Simulation summary

barium nickel oxide (BaNiO2) (P3_121, trigonal); r²SCAN; atomic volume: 16.4 Å³ per atom [experiment: BaNiO2 (Cmcm): volume = 15.66 Å³/atom (diffraction)]
Mn$_{2}$SiGe (#4); r²SCAN (remark: doubtful); atomic volume: 12.6 Å³ per atom
TiNi$_{8}$ (#139); CHGNet 0.3.0 (machine-learned potential); atomic volume: 11.1 Å³ per atom
Fe$_{2}$CoPd$_{3}$ (#123); EAM (force field); atomic volume: 13.3 Å³ per atom
LaPtGa$_{2}$Al (#44); r²SCAN; atomic volume: 20.0 Å³ per atom
Ta$_{2}$RuSi$_{2}$ (#12); SevenNet-l3i5 (machine-learned potential); atomic volume: 15.3 Å³ per atom
WMo2Cr (F-43m); GGA-PBEsol; atomic volume: 14.4 Å³ per atom
Ca$_{2}$Co$_{3}$O$_{8}$ (#12); GGA-PBEsol; atomic volume: 10.9 Å³ per atom
Fe$_{2}$Ni$_{7}$ (#162); r²SCAN; atomic volume: 10.8 Å³ per atom
lithium uranium bromide (Li2UBr6) (C2/m, monoclinic); PET-OMat-S+D3(BJ) (machine-learned potential); atomic volume: 28.1 Å³ per atom
NaPb$_{4}$B$_{3}$N$_{6}$ (#229); GGA-PBEsol; atomic volume: 15.2 Å³ per atom
CaHgO$_{2}$ (#194); r²SCAN; atomic volume: 17.2 Å³ per atom
HgBiAs (#156); r²SCAN; atomic volume: 29.3 Å³ per atom
MgPtIn (#107); GGA-PBEsol; atomic volume: 17.7 Å³ per atom
Y3Au2Ga (P4/mmm); PET-OMat-S (machine-learned potential); atomic volume: 23.2 Å³ per atom
Li$_{2}$RaSiS$_{4}$ (#121); r²SCAN; atomic volume: 22.9 Å³ per atom
CaPdIn$_{4}$ (#63); PET-MAD-S 1.6 (machine-learned potential); atomic volume: 23.6 Å³ per atom
ScIn$_{3}$AlN$_{5}$ (#44); r²SCAN+D3(BJ)+SOC; atomic volume: 14.1 Å³ per atom
Ti3Pd2PtIn3 (P-62m); GGA-PBEsol; atomic volume: 17.2 Å³ per atom
Sc$_{3}$RhGa$_{2}$ (#123); GGA-PBEsol; atomic volume: 17.5 Å³ per atom
ScIrGa (#189); GGA-PBEsol; atomic volume: 16.6 Å³ per atom
Ti6NiAg3Al2 (I4mm); r²SCAN+rVV10; atomic volume: 15.8 Å³ per atom
Zr$_{3}$CuP (#63); GGA-PBEsol; atomic volume: 19.0 Å³ per atom
Sn2GeTe4 (C2/m); r²SCAN; atomic volume: 31.5 Å³ per atom
Cd5Se2STe2 (Imm2); r²SCAN; atomic volume: 30.5 Å³ per atom
Li$_{2}$RuBr$_{6}$ (#148); LDA; atomic volume: 22.3 Å³ per atom
KPbF2Br (Cmcm); r²SCAN; atomic volume: 22.7 Å³ per atom
Sc$_{2}$SiSe (#166); PET-OMat-S (machine-learned potential); atomic volume: 20.7 Å³ per atom
TmAgSe$_{2}$ (#19); GGA-PBEsol; atomic volume: 23.4 Å³ per atom
Sc$_{4}$Zn$_{3}$Si (#166); r²SCAN; atomic volume: 18.1 Å³ per atom
Ir$_{2}$Rh (#139); SevenNet-0 (machine-learned potential); atomic volume: 14.4 Å³ per atom
Ti$_{2}$ZnO (#63); GGA-PBEsol; atomic volume: 12.3 Å³ per atom